{"compound": "LiBrO3", "space_group": "P213", "method": "hybrid DFT (HSE06)", "theoretical band gap [eV]": 6.20}
{"compound": "LiPN2", "space_group": "Pna21", "method": "hybrid DFT (HSE06)", "theoretical band gap [eV]": 6.44}
{"compound": "rhombohedral perovskite CsGeCl₃", "method": "hybrid DFT (HSE06)", "theoretical band gap [eV]": 2.43}
{"compound": "ThPt₆B₂ (thorium platinum boride)", "space_group": "C2/m", "method": "DFT (r2SCAN)", "theoretical band gap [eV]": 0.00}
{"compound": "Zn3BeTe4", "space_group": "I-42m", "method": "hybrid DFT (HSE06)", "theoretical band gap [eV]": 2.67}
{"compound": "LuOF", "space_group": "F4̄3m", "method": "DFT (r2SCAN)", "theoretical band gap [eV]": 5.85}
{"compound": "K2ZrTeO6", "space_group": "R3", "method": "DFT (r2SCAN)", "theoretical band gap [eV]": 3.33}
{"compound": "TlCuI₂ (thallium copper iodide)", "space_group": "I4/mcm", "method": "HSE06+D3", "theoretical band gap [eV]": 1.39}
{"compound": "LiTiO(PO4)", "space_group": "Pnma", "method": "DD-r²SCANH", "theoretical band gap [eV]": 6.49}
{"compound": "Hg3Zn", "space_group": "P63/m", "method": "DFT (r2SCAN)", "theoretical band gap [eV]": 0.00}
{"compound": "Bi₅NbO₈(AsO₄)₂", "space_group": "P2", "method": "hybrid DFT (HSE06)", "theoretical band gap [eV]": 2.38}
{"compound": "GdOBr", "space_group": "P4/nmm", "method": "r²SCAN+rVV10", "theoretical band gap [eV]": 4.22}
{"compound": "intermetallic Y₂CoGa", "space_group": "Fm3̄m", "method": "DFT (r2SCAN)", "theoretical band gap [eV]": 0.00}
{"compound": "CsInF₄ (cesium indium fluoride)", "space_group": "Cmcm", "method": "hybrid DFT (HSE06)", "theoretical band gap [eV]": 6.78}
{"compound": "CdI2-type MgI₂", "method": "DD-RSH-CAM with spin-orbit coupling", "theoretical band gap [eV]": 5.09}
{"compound": "LiAu(IO₃)₄", "space_group": "C2", "method": "hybrid DFT (HSE06)", "theoretical band gap [eV]": 3.65}
{"compound": "NaMgAlF₆ (sodium magnesium aluminum fluoride)", "space_group": "P6̄c2", "method": "DFT (r2SCAN)", "theoretical band gap [eV]": 8.22}
{"compound": "KInZr₂O₆ (potassium indium zirconium oxide)", "space_group": "P1̄", "method": "r²SCAN+rVV10", "theoretical band gap [eV]": 4.31}
{"compound": "Zn₂P₂SeS₅", "space_group": "P1̄", "method": "HSE06+D3", "theoretical band gap [eV]": 3.07}
{"compound": "Ba₂(PO₄)I", "space_group": "Pbcm", "method": "evGW0", "theoretical band gap [eV]": 6.75}
{"compound": "Ba₂InO₃F", "space_group": "P4/nmm", "method": "DFT (r2SCAN)", "theoretical band gap [eV]": 2.83, "measured": "band gap 4.28 eV (powder, diffuse reflectance)"}
{"compound": "Be₄TeSe₃", "space_group": "R3m", "method": "hybrid DFT (HSE06)", "theoretical band gap [eV]": 2.31}
{"compound": "Rb2Na3AlO4", "space_group": "C2", "system": "start: r²SCAN", "method": "GW (G₀W₀@r²SCAN)", "theoretical band gap [eV]": 5.36}
{"compound": "ThN₂H₂", "space_group": "P2₁/m", "method": "hybrid DFT (HSE06)", "theoretical band gap [eV]": 3.52}